Pb₄SnSe₅ (No. 139), +1.6% [001] uniaxial strain; WC; calculated direct gap E_g,dir: 0.177 eV
CsLaSb₂O₇ (No. 123); HSE06@PBE; calculated direct gap E_g,dir: 1.898 eV
ordered Ge₀.₂₅Si₀.₇₅ (No. 31); HSE06@PBE; calculated direct gap E_g,dir: 1.190 eV
ordered Ga₀.₅Al₁.₅Se₃ (No. 148); HSE06@PBE (remark: doubtful: the step to a band edge, which was taken from another method's bands, may not hold here); calculated direct gap E_g,dir: 0.988 eV
Ca₂Ta₂O₇ (No. 227), under biaxial strain of +1.5% in the (111) plane; HSE06@PBE; calculated direct gap E_g,dir: 4.278 eV
CsCl-type CsH (Pm-3m), +2.25% shear strain between [110] and [001]; PBE+D3(BJ); calculated direct gap E_g,dir: 2.713 eV; vs observed: CsH (Fm-3m): band gap = 4.4 eV (at zero pressure)
LaYNb₂O₈ (No. 5), under biaxial strain of +1.5% in the (010) plane; DFT (PBEsol); calculated direct gap E_g,dir: 3.720 eV
Zn5S3Se2 (R3m), +1.5% biaxial strain in the (10-10) plane; DFT (PBE); calculated direct gap E_g,dir: 1.324 eV
Sc₃YAl₂N₆ (No. 12); r2SCAN meta-GGA; calculated direct gap E_g,dir: 0.872 eV
PbBr₂ (No. 64), under biaxial strain of +2% in the (001) plane; r2SCAN+rVV10; calculated direct gap E_g,dir: 2.941 eV; vs observed: unstrained PbBr2 (Pnma): optical gap = 3.93 eV (8 K, two-photon excitation spectroscopy)
ordered Si₀.₅Ge₀.₅ (No. 156); HSE06 hybrid DFT; calculated direct gap E_g,dir: 1.119 eV
Li2NbSbO6 (R3), on the lattice of Li2NbBiO6; HSE06@PBE; calculated direct gap E_g,dir: 4.668 eV
LaScAl₂O₆ (No. 164); DFT (PBE); calculated direct gap E_g,dir: 3.885 eV
ordered Ge₀.₂₅Si₀.₇₅O₂ (No. 10); GLLB-SC; calculated direct gap E_g,dir: 6.371 eV
VReSe₂S₂, free-standing 2D crystal, -0.5% in-plane uniaxial strain perpendicular to the shortest lattice vector; DFT (PBEsol); calculated direct gap E_g,dir: 1.202 eV
Li₆AsO₅Cl (No. 216), under biaxial strain of +2.25% in the (001) plane; rSCAN; calculated direct gap E_g,dir: 4.472 eV